Simulation summary

Q: What does PBEsol give for Sr_Ir in CoSb2-type IrN₂ (1 in 12)?
A: The a-axis lattice constant is 4.873 Å, the cell length b is 4.920 Å, the unit-cell edge length c is 4.899 Å, the mean dopant-site bond length (CN = 6) is 2.362 Å and the volumetric strain based on volume per atom is 4.010 %.

Task: estimate the PBEsol result for cubic chromium aluminum telluride Cr₄AlTe₈ in F4̄3m.
Answer: D(E) averaged from about 0.4 eV below to about 0.4 eV above EF 0.334 states/eV per atom, spin polarization near the Fermi level 64.81 % and largest local magnetic moment (spin contribution) 2.927 μ_B

Task: estimate the PET-MAD-S 1.6+D3(BJ) (machine-learned potential) result for rhombohedral ZnCN₂ in R3̄m.
Answer: enthalpy of formation -0.19 eV atom⁻¹

Q: What does DD-RSH-CAM give for Nb substituting for V in scheelite-type ScVO4 in I41/a (1 in 8)?
A: The calculated widest DOS gap near the Fermi level EF is 5.061 eV and the calculated energy separation between the highest filled and lowest empty states is 5.061 eV.
In the lab, undoped ScVO4 (I41/amd) shows an optical gap of 3.49 eV (77 K, lowest band of the luminescence excitation spectrum).

Q: What does vdW-DF2 give for Ge_Ru in tetragonal ruthenium oxide RuO₂ in P4₂/mnm (1 in 8)?
A: The D(E) averaged from about 0.4 eV below to about 0.4 eV above EF is 0.658 states/eV per atom.

Task: estimate the PBEsol result for Mg substituting for Au in K4AuCuAs2 in C2/m (1 in 4) (remark: doubtful).
Answer: total magnetization of the cell 0.500 μ_B and largest local magnetic moment (spin contribution) 0.035 μ_B

Q: What does PET-OMat-S (machine-learned potential) give for Nb_Zr in monoclinic Rb₂ZrCl₂I₄ in C2/m (1 in 4)?
A: The substitution energy is 2.81 eV.

Task: estimate the r2SCAN result for the (101) surface of AuGaSe2 in I-42m (15.4 Å film).
Answer: E_vac − E_VBM 6.10 eV

Task: estimate the r2SCAN result for monoclinic Ge₅Si₂C in Cm.
Answer: a-axis lattice constant 12.52 Å, cell length b 3.780 Å and unit-cell edge length c 6.569 Å

Task: estimate the PBEsol result for orthorhombic hafnium nitride Hf₄N in Cmmm.
Answer: average volume per atom 18.1 Å3/atom

Task: estimate the r2SCAN result for B19 TiPd in Pmma.
Answer: a-axis lattice constant 4.560 Å, cell length b 2.779 Å and unit-cell edge length c 4.873 Å
When it is measured, a = 4.55 Å (powder, X-ray diffraction, on the paper's own axes).

Task: estimate the HSE06 result for Zn_Al (site 2 of 3) in monoclinic ordered In₀.₂₅Al₀.₇₅P in Pm (1 in 12).
Answer: calculated widest DOS gap near the Fermi level EF 2.111 eV and calculated energy separation between the highest filled and lowest empty states 0.000 eV

Task: estimate the LDA result for Pb_Ga in cubic sodium indium gallium fluoride NaIn₂GaF₆ in Fm3̄m (1 in 4).
Answer: total magnetization of the cell 1 μ_B and largest local magnetic moment (spin contribution) 0.241 μ_B

Task: estimate the HSE06 result for Al substituting for Sn in TiPt6Sn in P4/mmm (1 in 4).
Answer: D(E) averaged from about 0.4 eV below to about 0.4 eV above EF 0.289 states/eV per atom

Q: What does r2SCAN give for the (001) surface of Hf5TaRu6 in Immm (20.3 Å film)?
A: The D(E) averaged from about 0.2 eV below to about 0.2 eV above EF is 0.437 states/eV per atom.

Q: What does r2SCAN give for a (112̄0) slab of trigonal InAlPSb in P3m1 (6.3 Å film)?
A: The γ_surf is 0.51 J m⁻².

Q: What does PBEsol+SOC give for the (100) surface of TiAgIn in C2/m (14.3 Å film)?
A: The calculated bandgap is 0.00 eV.

Q: What does r2SCAN give for Sc4AgCu2Ga in R-3m?
A: The calculated bandgap is 0.00 eV.

Task: estimate the PBEsol+DMFT result for a (112̄0) slab of rhombohedral Ti₂CSb in R3̄m (4.8 Å film).
Answer: calculated bandgap 0.00 eV

Q: What does HSE06 give for Ge_O (4-fold site) in orthorhombic YTiO₃ (1 in 24)?
A: The calculated energy separation between the highest filled and lowest empty states is 0.779 eV, the total magnetization of the cell is 6 μ_B and the largest local magnetic moment (spin contribution) is 0.837 μ_B.

Task: estimate the HSEsol result for cubic Au-Zn compound Au₇Zn in Fm3̄m.
Answer: D(E) averaged from about 0.4 eV below to about 0.4 eV above EF 0.259 states/eV per atom

Q: What does r2SCAN give for monoclinic tin bismuth selenide SnBiSe₃ in P2₁/m?
A: The enthalpy of formation is -0.37 eV atom⁻¹.

Q: What does optB88-vdW give for a (112̄0) slab of hexagonal tantalum molybdenum carbide TaMo₂C in P6₃/mmc (7.5 Å film)?
A: The D(E) averaged from about 0.2 eV below to about 0.2 eV above EF is 0.826 states/eV per atom.

Task: estimate the HSE06+D3 result for rhombohedral magnesium telluride MgTe in R3̄m.
Answer: calculated bandgap 2.86 eV
Experiment gives MgTe (phase not stated) a band gap of 3.49 eV.